* Al₂PAs [R3m, no. 160], ε = +1% along [0001], all other strain components zero: DFT-PBEsol static dielectric constant κ 11.1
* Pb₂CGe [R3m, no. 160]: DFT-PBE V/N 26.2 Å3/atom
* Si₅Ge₂Sn₃ [R3m, no. 160], -1.5% equibiaxial strain in (0001): DFT-PBEsol strain component in the direction normal to (0001) 0.889 %
* Li2ZnSnS4 [I-42m], -0.75% uniaxial strain along [100]: PET-OMAD-S (machine-learned potential) strain energy 0.110 meV atom⁻¹, axial stress under uniaxial loading (tensile positive) -0.225 GPa
* MgSnO2 [P4mm]: PBE+D3(BJ) a 3.865 angstrom, lattice parameter c 4.572 angstrom, mass density 4.255 g/cm^3, mean distance to the closest neighbouring atom 2.056 angstrom
* In₂AsP [P3m1, no. 156], -1% equibiaxial strain in (0001): PET-OMat-S (machine-learned potential) strain energy 2.065 meV atom⁻¹, average in-plane stress (σxx + σyy)/2 (tensile > 0) -1.193 GPa
* GaAl3P2As2 [Pm]: GW (G0W0@PBE) computed smallest direct gap 2.057 eV
* Ge3Si3P4As2, sheet, +1% biaxial strain in its plane: HSE06@PBE (remark: doubtful) ionisation energy 5.90 eV
* BAlAsBi [P3m1, no. 156]: PBE0 computed electronic band gap 1.17 eV
* Co₆MoW [P6̄m2, no. 187]: DFT-PBE D(E) averaged from about 0.2 eV below to about 0.2 eV above EF 0.713 states/eV per atom, spin polarisation near the Fermi level -15.42 %, maximum local spin moment 0.383 Bohr magnetons
* 1T-niobium diselenide: r2SCAN+rVV10 V/N 22.0 Å3/atom; vs experiment: NbSe2 (P-6m2): volume 22.24 Å³/atom (diffraction)
* GeSc₂Te₄ [I4̄m2, no. 119]: MACE-MPA-0 (machine-learned potential) V/N 29.6 Å3/atom
* RuFeCoSi [F-43m]: DFT-PBEsol (remark: doubtful) D(E) averaged from about 0.2 eV below to about 0.2 eV above EF 0.516 states/eV per atom, spin polarisation near the Fermi level -37.02 %
* Ti3Al [P63/mmc], -2.25% biaxial strain in the (0001) plane: DFT-PBE (remark: without LO-TO splitting) top zone-centre optical mode 334 1/cm
* AgLiF₂ [Cm, no. 8], ε = -2.4% along [100], all other strain components zero: AM05 (remark: doubtful) hole conductivity effective mass (directional harmonic mean) 6.438 m₀
* SnSi₄C₅ [R3m, no. 160]: GFN1-xTB (tight binding) CBM effective mass 0.62 m₀